With PBE, we obtain for Ge1 Pd1 Pt1 Si1 [#31] (2/2 superlattice) a ΔH$_f$ of -0.53 eV/atom.
Calculations on CoIr [P-3m1] (2 + 2 superlattice) with WC yield an electronic density of states near the Fermi level (within about 0.4 eV) of 1.102 states/eV per atom, a spin polarization around the Fermi energy of -3.27 % and a highest spin magnetic moment among all atomic sites of 1.610 μB.
Experimentally, YTaO4 (P2/c) has a volume of 12.21 Å³/atom (diffraction). With PBEsol, we obtain for M'-yttrium tantalate [#13] a volume per atom of 12.1 Å3/atom.
With PBEsol, we obtain for As1 In3 Sb2 [#156] a volume per atom of 32.5 Å3/atom.
Calculations on KTlTeCl6 [R-3m] (2 + 2 superlattice) with r2SCAN yield a ΔH$_f$ of -1.20 eV/atom.
With optB88-vdW, we obtain for a sheet of InGaSeTe (two layers, turned 180°, Te over In) (remark: doubtful) an E$_{vac}$ − E$_{CBM}$ of 4.91 eV.
With LDA, we obtain for an ultrathin sheet of Br2 Ti1 Zr1 a calculated band-gap energy of 0.00 eV.
With MACE-MPA-0 (machine-learned potential), we obtain for Cd2 O8 S1 Se1 [#38] (1/1 superlattice) a Voigt–Reuss–Hill shear modulus of 22.52 GPa, an isotropic Young's modulus in the Voigt–Reuss–Hill (VRH) scheme of 58.89 GPa, a highest Γ-point phonon frequency of the simulation cell of 1088 cm-1, a VRH Poisson's ratio of 0.308, a longitudinal sound velocity v$_l$ (polycrystalline) of 4.294 km/s and a transverse sound velocity v$_t$ of the polycrystalline aggregate of 2.264 km/s.
With PBE+D3(BJ), we obtain for a sheet of MoSSe (two layers, parallel, Se over Mo) a unit-cell parameter a of 3.216 Å, a mean NN distance of 2.446 Å, a vertical distance between the top and bottom atoms of 9.462 Å and a center-to-center interlayer distance of 6.220 Å.
With PBE+D3(BJ), we obtain for a sheet of GaS (two layers, turned 180°, S over Ga) a unit-cell parameter a of 3.587 Å, a mean NN distance of 2.342 Å, a vertical distance between the top and bottom atoms of 12.37 Å and a center-to-center interlayer distance of 7.727 Å.
With BLYP, we obtain for infinite-layer CaCoO$_2$ [#123] a volume per atom of 12.3 Å3/atom.
With PBEsol, we obtain for BaNiPdAs2 [P2/m] (2 + 2 superlattice) a Ni–neighbour distance averaged over the 4 closest atoms of 2.365 Å and a Pd–neighbour distance averaged over the 4 closest atoms of 2.499 Å.
Calculations on Cd2 Mn1 Ni1 S4 [#156] (1/1 superlattice) with PBE yield a net spin moment of 0.79 μ_B/atom.
Calculations on Br1 Cl1 N2 Th2 [#99] (1/1 superlattice) with PBEsol yield a m$_e$* of 0.64 m_e.
Calculations on TaNbN2 [Imm2] (3 + 3 superlattice) with MACE-MPA-0 (machine-learned potential) yield a ΔH$_f$ of -0.99 eV/atom.
With PET-OMAD-S (machine-learned potential), we obtain for Li2 Te4 Zn3 [#215] a ΔH$_f$ of -0.58 eV/atom.
With PBE+D3(BJ), we obtain for Al2 As1 P1 S4 Se4 [#81] (2/2 superlattice) (remark: doubtful) a m$_e$* of 1.08 m_e.
With PBEsol, we obtain for Ag1 Au1 Ni2 Pd2 Sn2 [#156] (2/2 superlattice) a volume per atom of 17.8 Å3/atom.
With LDA, we obtain for Co4 Cu2 Ni1 Pt1 [#10] (1/1 superlattice) a net spin moment of 0.91 μ_B/atom.
With SCAN, we obtain for Co1 Mn1 P4 [#10] a net spin moment of 0.15 μ_B/atom.
Calculations on CaAl2Si2-type BaCd2As2 [P-3m1] with PBE yield a volume per atom of 28.3 Å3/atom.
With MACE-MPA-0 (machine-learned potential), we obtain for Co1 Fe2 Mn2 Ni1 Pt2 [#7] (2/2 superlattice) a Voigt–Reuss–Hill shear modulus of 67.66 GPa, an isotropic Young's modulus in the Voigt–Reuss–Hill (VRH) scheme of 174.7 GPa, a VRH Poisson's ratio of 0.291, a longitudinal sound velocity v$_l$ (polycrystalline) of 4.439 km/s, a transverse sound velocity v$_t$ of the polycrystalline aggregate of 2.411 km/s and a θ$_D$^el of 340.5 K.
Calculations on CdHgS2 [Pmc21] (1 + 1 superlattice) with Stillinger-Weber (force field) yield a volume per atom of 25.0 Å3/atom.
Calculations on Co2 Ge1 Pd2 Si3 [#6] with r2SCAN yield an electronic density of states near the Fermi level (within about 0.4 eV) of 0.340 states/eV per atom.